DFT results

* Ni₂TlSe₂ [I4/mmm, #139]: r2SCAN meta-GGA largest atomic magnetic moment 0.78 μB, saturation magnetic polarisation Js 0.00 T, abs(P(EF)) 0.0 %, lowest energy among non-FM spin configurations, referenced to FM -9 meV per magnetic atom
* ZnFe₃C [R3̄m, #166]: r2SCAN meta-GGA largest atomic magnetic moment 2.42 μB, saturation magnetic polarisation Js 0.00 T, abs(P(EF)) 0.0 %, lowest energy among non-FM spin configurations, referenced to FM -96 meV per magnetic atom
* 1T-NiLi₂O₂: r²SCAN+rVV10 largest atomic magnetic moment 1.63 μB, saturation magnetic polarisation Js 0.00 T, lowest energy among non-FM spin configurations, referenced to FM -1.4 meV per magnetic atom
* MnSO₃F₂ [Cc, #9]: r²SCAN+U largest atomic magnetic moment 4.11 μB, saturation magnetic polarisation Js 0.00 T, lowest energy among non-FM spin configurations, referenced to FM -12 meV per magnetic atom
* CoSr₂O₃Cl [P2₁/m, #11]: r²SCAN+U+rVV10 largest atomic magnetic moment 2.78 μB, saturation magnetic polarisation Js 0.00 T, lowest energy among non-FM spin configurations, referenced to FM -215 meV per magnetic atom [experiment: CoSr2O3Cl (P4/nmm): ordered moment 2.82 μB (for Co, 3 K, neutron powder diffraction)]
* MnPt(CN)2 [Cmcm]: r2SCAN meta-GGA largest atomic magnetic moment 4.02 μB, saturation magnetic polarisation Js 0.00 T, abs(P(EF)) 0.0 %, lowest energy among non-FM spin configurations, referenced to FM -64 meV per magnetic atom
* SnInGd₂Li₂ [P4̄m2, #115]: r2SCAN meta-GGA largest atomic magnetic moment 7.22 μB, saturation magnetic polarisation Js 0.00 T, abs(P(EF)) 0.0 %, lowest energy among non-FM spin configurations, referenced to FM -26.2 meV per magnetic atom
* MnBaNa₂O₄F [I4/mcm, #140]: r2SCAN meta-GGA largest atomic magnetic moment 1.42 μB, saturation magnetic polarisation Js 0.00 T, lowest energy among non-FM spin configurations, referenced to FM -2 meV per magnetic atom
* NiAcO₃ [Pm3̄m, #221]: r2SCAN meta-GGA largest atomic magnetic moment 1.04 μB, saturation magnetic polarisation Js 0.20 T, abs(P(EF)) 100 %
* ScNi₃Zn₂O₈ [R3̄m, #166]: r2SCAN meta-GGA largest atomic magnetic moment 0.88 μB, saturation magnetic polarisation Js 0.24 T, abs(P(EF)) 100 %, lowest energy among non-FM spin configurations, referenced to FM 11 meV per magnetic atom
* Fe₄Ac₃LaO₁₂ [Im3̄, #204]: r²SCAN+U largest atomic magnetic moment 3.90 μB, saturation magnetic polarisation Js 0.00 T, lowest energy among non-FM spin configurations, referenced to FM -296 meV per magnetic atom
* VNa₂SiO₅ [P4/nmm, #129]: DFT (PBEsol) (remark: the magnetic order is undecided) largest atomic magnetic moment 0.67 μB, saturation magnetic polarisation Js 0.11 T, lowest energy among non-FM spin configurations, referenced to FM 0.0 meV per magnetic atom